rock-salt lead monotelluride in Fm-3m, #225, (001) surface, 19.3 Å thick film | rev-vdW-DF2 | electron affinity (EA) 3.82 eV [experiment: PbTe (Fm-3m): electron affinity 4.6 eV (photoemission)]
TlTaS3 in Pnma, #62, (010) surface, 5.3 Å thick film | LAK | E_vac − E_VBM 6.59 eV